First-principles data

compound & symmetry & system & lab value & method & remark & result \\
\hline
magnesium tungsten oxide Mg2W3O8 & P63mc & temperature: 300 & - & Boltzmann equation in r²SCAN & - & directionally averaged lattice thermal conductivity κ_L at room temperature from the r2SCAN phonon BTE 19.87 W m-1 K-1; minimum over directions of the r2SCAN lattice thermal conductivity (LTC) at room temperature 11.3 W m-1 K-1; κ_L anisotropy (max/min) at room temperature from the r²SCAN phonon BTE 2.13; ⟨Γ/ω⟩ (phonon BTE, r2SCAN, 300 K) 0.71 %; off-diagonal fraction κ_OD/κ_L at room temperature (BTE, r2SCAN) 1.24 % \\
HgSn8 intermetallic & Pmm2 & temperature: 300 & - & Boltzmann equation in r²SCAN+rVV10 & - & directionally averaged lattice thermal conductivity κ_L at room temperature from the r2SCAN phonon BTE 1.54 W m-1 K-1; lattice contribution to the thermal conductivity along the least conducting axis at room temperature, calculated by solving the BTE with the r²SCAN functional 0.74 W m-1 K-1; κ_L anisotropy (max/min) at room temperature from the r²SCAN phonon BTE 3.20; mode-averaged phonon linewidth normalized by frequency at room temperature in r2SCAN with van der Waals corrections 3.5 %; off-diagonal fraction κ_OD/κ_L at room temperature (BTE, r2SCAN) 8.58 % \\
calcite-type scandium borate & R-3c & temperature: 300, grain: 20 & thermal conductivity 23 W/(m K) (along c, 300 K, absolute steady-state longitudinal heat flow) & Boltzmann equation in r²SCAN & - & directionally averaged lattice thermal conductivity κ_L at room temperature from the r2SCAN phonon BTE 17.95 W m-1 K-1; lattice contribution to the thermal conductivity along the least conducting axis at room temperature, calculated by solving the BTE with the r²SCAN functional 17.15 W m-1 K-1; κ_L anisotropy (max/min) at room temperature from the r²SCAN phonon BTE 1.07; ⟨Γ/ω⟩ (phonon BTE, r2SCAN, 300 K) 1.10 %; off-diagonal fraction κ_OD/κ_L at room temperature (BTE, r2SCAN) 2.00 %; isotropically averaged lattice contribution to the thermal conductivity for a crystallite size of 20 nm at room temperature (DFT, r2SCAN) 7.5 W m-1 K-1 \\
radium tantalum niobium selenide RaTaNbSe4 & Pbcm & temperature: 300 & - & Boltzmann equation in r²SCAN & - & directionally averaged lattice thermal conductivity κ_L at room temperature from the r2SCAN phonon BTE 2.88 W m-1 K-1; lattice contribution to the thermal conductivity along the least conducting axis at room temperature, calculated by solving the BTE with the r²SCAN functional 1.76 W m-1 K-1; κ_L anisotropy (max/min) at room temperature from the r²SCAN phonon BTE 2.08; ⟨Γ/ω⟩ (phonon BTE, r2SCAN, 300 K) 0.80 %; off-diagonal fraction κ_OD/κ_L at room temperature (BTE, r2SCAN) 2.28 % \\
WB2S4 & R3m & temperature: 300 & - & Boltzmann equation in r²SCAN+rVV10 & - & directionally averaged lattice thermal conductivity κ_L at room temperature from the r2SCAN phonon BTE 127.79 W m-1 K-1; mode-averaged phonon linewidth normalized by frequency at room temperature in r2SCAN with van der Waals corrections 0.2 %; off-diagonal fraction κ_OD/κ_L at room temperature (BTE, r2SCAN) 0.00 % \\
TmY2O3BrCl2 & P-3m1 & temperature: 300 & - & Boltzmann equation in r²SCAN+D4 & - & directionally averaged lattice thermal conductivity κ_L at room temperature from the r2SCAN phonon BTE 11.58 W m-1 K-1; mode-averaged phonon linewidth normalized by frequency at room temperature in r2SCAN with van der Waals corrections 1.2 %; off-diagonal fraction κ_OD/κ_L at room temperature (BTE, r2SCAN) 1.00 % \\
lutetium copper oxide LuCuO2 & P63/mmc & temperature: 300 & - & Boltzmann equation in r²SCAN & - & directionally averaged lattice thermal conductivity κ_L at room temperature from the r2SCAN phonon BTE 21.03 W m-1 K-1; minimum over directions of the r2SCAN lattice thermal conductivity (LTC) at room temperature 20.0 W m-1 K-1; κ_L anisotropy (max/min) at room temperature from the r²SCAN phonon BTE 1.15; ⟨Γ/ω⟩ (phonon BTE, r2SCAN, 300 K) 1.48 %; off-diagonal fraction κ_OD/κ_L at room temperature (BTE, r2SCAN) 0.61 % \\
Sn5TeS4 & Cc & temperature: 300 & - & Boltzmann equation in r²SCAN+rVV10 & - & directionally averaged lattice thermal conductivity κ_L at room temperature from the r2SCAN phonon BTE 1.20 W m-1 K-1; lattice contribution to the thermal conductivity along the least conducting axis at room temperature, calculated by solving the BTE with the r²SCAN functional 0.64 W m-1 K-1; κ_L anisotropy (max/min) at room temperature from the r²SCAN phonon BTE 2.91; ⟨Γ/ω⟩ (phonon BTE, r2SCAN, 300 K) 2.61 %; off-diagonal fraction κ_OD/κ_L at room temperature (BTE, r2SCAN) 13.21 % \\
radium manganese oxide RaMnO3 & P63/mmc & temperature: 300 & - & Boltzmann equation in r²SCAN & without scattering by spins & directionally averaged lattice thermal conductivity κ_L at room temperature from the r2SCAN phonon BTE 17.80 W m-1 K-1; minimum over directions of the r2SCAN lattice thermal conductivity (LTC) at room temperature 3.39 W m-1 K-1; lattice thermal conductivity anisotropy κ_max/κ_min at room temperature (r2SCAN) 13.8 \\
ordered Mg0.5Zn0.5O & P-4m2 & temperature: 300 & - & Boltzmann equation in r²SCAN & - & directionally averaged lattice thermal conductivity κ_L at room temperature from the r2SCAN phonon BTE 42.64 W m-1 K-1; minimum over directions of the r2SCAN lattice thermal conductivity (LTC) at room temperature 33.7 W m-1 K-1; κ_L anisotropy (max/min) at room temperature from the r²SCAN phonon BTE 1.40; ⟨Γ/ω⟩ (phonon BTE, r2SCAN, 300 K) 0.84 %; off-diagonal fraction κ_OD/κ_L at room temperature (BTE, r2SCAN) 0.31 % \\
cadmium gold gallium telluride Cd2AuGaTe4 & I-42m & temperature: 300 & - & Boltzmann equation in r²SCAN+rVV10 & - & directionally averaged lattice thermal conductivity κ_L at room temperature from the r2SCAN phonon BTE 0.62 W m-1 K-1; lattice contribution to the thermal conductivity along the least conducting axis at room temperature, calculated by solving the BTE with the r²SCAN functional 0.57 W m-1 K-1; κ_L anisotropy (max/min) at room temperature from the r²SCAN phonon BTE 1.13; ⟨Γ/ω⟩ (phonon BTE, r2SCAN, 300 K) 6.85 %; off-diagonal fraction κ_OD/κ_L at room temperature (BTE, r2SCAN) 17.90 % \\
Zn2Sn3Te5 & R3m & temperature: 300 & - & Boltzmann equation in r²SCAN+rVV10 & - & directionally averaged lattice thermal conductivity κ_L at room temperature from the r2SCAN phonon BTE 1.74 W m-1 K-1; lattice contribution to the thermal conductivity along the least conducting axis at room temperature, calculated by solving the BTE with the r²SCAN functional 0.90 W m-1 K-1; κ_L anisotropy (max/min) at room temperature from the r²SCAN phonon BTE 2.39; ⟨Γ/ω⟩ (phonon BTE, r2SCAN, 300 K) 1.74 %; off-diagonal fraction κ_OD/κ_L at room temperature (BTE, r2SCAN) 8.58 % \\